Computed values

* GeSiS3 (#14), two-dimensional crystal, N = 2 layers: r2SCAN meta-GGA VBM depth below vacuum 6.1 eV
* AgRhMg4 (#123), Li atom occupying an Ag lattice site, 1 out of 4: r2SCAN meta-GGA (remark: doubtful) DOS within ~0.4 eV of EF 0.288 states/eV per atom
* FeRb3O3 (#12): DFT (PBEsol) maximum local spin moment 3.372 Bohr magnetons
* Au3Ga2Al (Pmmn): DFT (PBEsol) ΔEf -0.3 eV/atom
* corundum-type gallium oxide, (11-20) surface plane, 7.5-Å-thick slab: HISS calculated Eg^dir 4.354 eV; vs expt.: bulk Ga2O3 (α (corundum), R-3c): smallest direct gap = 5.3 eV
* ZnCa3Sr (#8), neutral native Sr interstitial, 30-atom host supercell, chemical potentials taken from the elemental phases: r2SCAN meta-GGA formation energy E_f 1.0 eV
* CrLi2Cl4 (#15), K atom occupying a Li lattice site (6-fold site), 1 out of 8: ωB97X (remark: not the ground state; doubtful) calculated largest energy gap near the Fermi level 8.887 eV
* eulytite (bismuth orthosilicate), Zr atom occupying a Bi lattice site, 1 out of 8: DD-r2SCANH calculated largest energy gap near the Fermi level 3.736 eV, calculated gap between the highest occupied and lowest unoccupied levels 2.455 eV, total magnetization of the cell 1 Bohr magnetons, maximum local spin moment 0.407 Bohr magnetons; vs expt.: undoped Bi4Si3O12 (I-43d): optical gap = 4.35 eV (single crystal, transmission cut-off wavelength)
* SrPdMnGe2 (I-4m2), neutral Mn-on-Pd antisite, 25-atom cell: DFT (PBEsol) (remark: doubtful: the cells may be in different spin or electronic states, so their differences needn't come from the stated change) spin polarization around the Fermi energy 9.70 %, total magnetization of the cell 12.48 Bohr magnetons
* RbPt2Se2S (C2/m): r2SCANh calculated Eg 1.7 eV
* CaBa5As6 (#38): DFT (PBEsol) mixing enthalpy with respect to P-62m CaAs and P-62m BaAs 11.98 meV per atom
* Al2ZrSi (#139), (100) surface plane, 3.8-Å-thick slab: r2SCAN meta-GGA work function 4.4 eV
* TaSc4N5 (#71): DFT (PBEsol) ΔEf -2.0 eV/atom
* Al2GaNi4Y (#166), (11-20) surface plane, 8.0-Å-thick slab: optPBE-vdW work function 4.5 eV
* Mg2HgZnS4 (P3m1), (11-20) surface, 9.9 Å film: PBEsol+D3(BJ) EA 3.8 eV
* ZnCdS2, (110)-cut slab, t_film ≈ 10 Å, surface ∥ parent {21-30}_hex: HISS calculated Eg 3.2 eV
* ScZn2 (P6/mmm), (11-20) surface, 10.7 Å film: HSE06 hybrid DFT (remark: doubtful: it includes the strain energy of another functional's geometry) specific surface energy 1.6 J/m²
* Heusler GaNi2Zr (#225): r2SCAN meta-GGA atomic volume 14 A^3/atom; vs expt.: volume = 14.21 Å³/atom (diffraction)
* LiNbO3-type zinc metagermanate, Hg atom occupying a Zn lattice site, 1 out of 14: r2SCAN0 calculated largest energy gap near the Fermi level 4.679 eV, calculated gap between the highest occupied and lowest unoccupied levels 4.679 eV
* Al2Ni (#139), (100) surface plane, 10.0-Å-thick slab: EAM (force field) specific surface energy 1.4 J/m²
* Sn3Ge3Si (#8), neutral Sn vacancy (site 5 of 6), 42 atoms per supercell: optB88-vdW DOS within ~0.4 eV of EF 0.202 states/eV per atom
* 15R-zinc sulfide, Sb atom occupying a S lattice site (site 4 of 5), 20% Sb substitution: DFT-LDA (remark: doubtful) total magnetization of the cell 0.305 Bohr magnetons, maximum local spin moment 0.129 Bohr magnetons
* In2Hf (#123): r2SCAN meta-GGA cell length a 3.111 Å, length of lattice vector c 7.280 Å
* ErCuSi (P63/mmc), neutral Si-on-Cu antisite, 24-atom cell: HSE06 hybrid DFT (remark: doubtful: the cells may be in different spin or electronic states, so their differences needn't come from the stated change) DOS within ~0.4 eV of EF 0.328 states/eV per atom, spin polarization around the Fermi energy 7.59 %, total magnetization of the cell 24.45 Bohr magnetons, maximum local spin moment 3.036 Bohr magnetons
* zinc-blende beryllium telluride, Sn atom occupying a Te lattice site, 1 out of 27: r2SCAN meta-GGA total magnetization of the cell 2 Bohr magnetons, maximum local spin moment 0.335 Bohr magnetons
* Cr3HfGe2 (#194), neutral Cr vacancy (7-fold site), 36-atom host supercell, chemical potentials taken from the elemental phases: PET-OMat-S (machine-learned potential) formation energy E_f 0.1 eV
* MnCl2Br2 (#2), neutral Cl vacancy, 30-atom host supercell, chemical potentials taken from the elemental phases: rVV10 formation energy E_f 1.6 eV
* CdMg3CsAs3 (#25), neutral antisite As on the Mg sublattice (site 1 of 3), 32 atoms per supercell: SCAN total magnetization of the cell 1 Bohr magnetons, maximum local spin moment 0.230 Bohr magnetons
* Bi2Ba4S (#12), (001) surface plane, 8.4-Å-thick slab: HSE06 hybrid DFT calculated Eg 0.9 eV
* IrLaSbO6 (#149), neutral F interstitial defect, 27 atoms per supercell: HSE12s (remark: doubtful) total magnetization of the cell 0.000 Bohr magnetons, maximum local spin moment 1.270 Bohr magnetons
* VNbO5 (#11), (010) surface plane, 5.5-Å-thick slab: r2SCAN meta-GGA VBM depth below vacuum 7.5 eV
* FeLa2LiO6 (#148), Hf atom occupying a La lattice site, 1 out of 8: DFT (PBEsol) (remark: not the ground state) substitutional energy 0.3 eV